We ran r²SCAN on SrAl2Ge2 [P-3m1] and found that its magnetic moment per atom is 0.0 Bohr magnetons per atom.
We ran r2SCAN+U, with HSE06's ε∞ on Ca2NiWO6 [P21/c] and found that its frequency of the highest optical mode at the Γ point (LO–TO splitting included) is 829 cm⁻¹ and its highest principal index of refraction is 2.10.
We ran r2SCAN+U on Cr2SiO4 [Fddd] (remark: the crystal is unstable) and found that its energy released on reaction with ice is 1.30 eV per molecule.
We ran r²SCAN on CsUNbO6 [P21/c] and found that its lattice thermal conductivity κ_a at room temperature from r2SCAN BTE calculations is 0.41 W/m·K, its component of the lattice thermal conductivity tensor along b at room temperature (DFT-r2SCAN, BTE) is 0.94 W/m·K, its c-axis κ_lat at room temperature from first-principles Boltzmann transport (r²SCAN) is 1.04 W/m·K, its phonon mean free path at which the normalized cumulative κ_L reaches 0.5 (BTE with r2SCAN, T = 300 K) is 3.9 nm, its directionally averaged lattice thermal conductivity κ_l at room temperature for a monoisotopic composition (Peierls–Boltzmann equation, r2SCAN) is 0.78 W/m·K and its τ_4ph⁻¹/τ_tot⁻¹ for heat-carrying modes (r2SCAN-BTE, T = 300 K) is 21.0 %.
When Hf2Zr2N3 [C2/m] is calculated with r²SCAN, the bulk modulus K is 219 GPa.
We ran Boltzmann equation in r2SCAN+rVV10 on ordered Cd0.5Zn0.5Te [I-42d] and found that its wave-like tunneling fraction of the lattice thermal conductivity at room temperature from the Boltzmann transport equation with r2SCAN is 2.07 %, its κ_L anisotropy (max/min) at room temperature from the r²SCAN phonon BTE is 1.09, its lattice thermal conductivity along the least conductive direction at room temperature (BTE, r2SCAN) is 5.07 W/m·K, its mean ratio of phonon line width to phonon frequency at room temperature (DFT-BTE, r2SCAN) is 1.50 % and its mean phonon thermal conductivity κ_ph at room temperature calculated using r2SCAN with van der Waals corrections is 5.36 W/m·K. Experimentally, Cd0.5Zn0.5Te (alloy, F-43m) has a thermal conductivity of 2.473 W/(m K) (295 K, photopyroelectric diffusivity and effusivity).
We ran perturbation theory (r2SCAN) on BaTeS3 [Pnma] and found that its high-frequency dielectric constant ε_∞ used in the AMSET calculation is 5.6.
When a (110) slab of inverse perovskite Sc3InC is calculated with r²SCAN, the work function φ is 2.4 eV.
When the (110) surface of TlGaTe2 [I4/mcm] is calculated with r2SCAN+rVV10, the valence band maximum below the vacuum level is 4.5 eV.
We ran r²SCAN on Li2CN2 [I4/mmm] and found that its lattice thermal conductivity along the most conductive direction at room temperature (BTE, r2SCAN) is 16.01 W/m·K.
When NaCl-type BaTe is calculated with Boltzmann equation in r2SCAN, the wave-like tunneling fraction of the lattice thermal conductivity at room temperature from the Boltzmann transport equation with r2SCAN is 0.54 %, the κ_L anisotropy (max/min) at room temperature from the r²SCAN phonon BTE is 1.00, the lattice thermal conductivity along the least conductive direction at room temperature (BTE, r2SCAN) is 8.36 W/m·K, the mean fractional phonon linewidth ⟨Γ/ω⟩ at room temperature from r²SCAN is 1.0 % and the BTE-calculated mean phonon thermal conductivity κ_ph at room temperature using the r²SCAN functional is 8.36 W/m·K.
When AgZn2InS4 [I-4] is calculated with HSE, the theoretical smallest direct gap is 2.14 eV.
When Sr2Cu2ThSe5 [C2/m] is calculated with r2SCAN+rVV10, the lattice thermal conductivity κ_a at room temperature from r2SCAN BTE calculations is 1.01 W/m·K, the component of the lattice thermal conductivity tensor along b at room temperature (DFT-r2SCAN, BTE) is 1.95 W/m·K, the c-axis κ_lat at room temperature from first-principles Boltzmann transport (r²SCAN) is 0.92 W/m·K, the phonon mean free path at which the normalized cumulative κ_L reaches 0.5 (BTE with r2SCAN, T = 300 K) is 18.6 nm, the directionally averaged lattice thermal conductivity κ_l at room temperature for a monoisotopic composition (Peierls–Boltzmann equation, r2SCAN) is 1.29 W/m·K and the τ_4ph⁻¹/τ_tot⁻¹ for heat-carrying modes (r2SCAN-BTE, T = 300 K) is 16.4 %.
When LiV2F7 [C2/c] is calculated with r²SCAN, the phonon mean free path at which the normalized cumulative κ_L reaches 0.5 (BTE with r2SCAN, T = 300 K) is 11.9 nm and the τ_4ph⁻¹/τ_tot⁻¹ for heat-carrying modes (r2SCAN-BTE, T = 300 K) is 9.7 %.
When SrPd2Al5 [P4mm] is calculated with r²SCAN, the magnetic moment per atom is 0.0 Bohr magnetons per atom.
When AgZnInTe3 [I-42d] is calculated with G0W0 with spin-orbit coupling, the theoretical E_gap is 1.1 eV.